Simulation summary

Compound & Symmetry & Theory & Atomic volume [Å3/atom] & experimental value \\
\hline
FePt2Au & R-3m & EAM (force field) & 14.4 & - \\
RuRh2CoAl4 & C2/m & PBEsol & 12.7 & - \\
CuHg2BS4 & C2 & PBEsol & 18.8 & - \\
W4Pt4Ag3Au & I4mm & PET-MAD-S 1.6 (machine-learned potential) & 16.1 & - \\
InGaSbBi & I212121 & r2SCAN & 33.6 & - \\
NaCaTlSn & F-43m & PET-MAD-S 1.6 (machine-learned potential) & 27.4 & - \\
Pb4SnS4Se & Cm & PBEsol & 25.8 & - \\
Ca3SiO & Imma & PBEsol & 20.3 & Ca3SiO (Pnma): volume 20.98 Å³/atom (diffraction) \\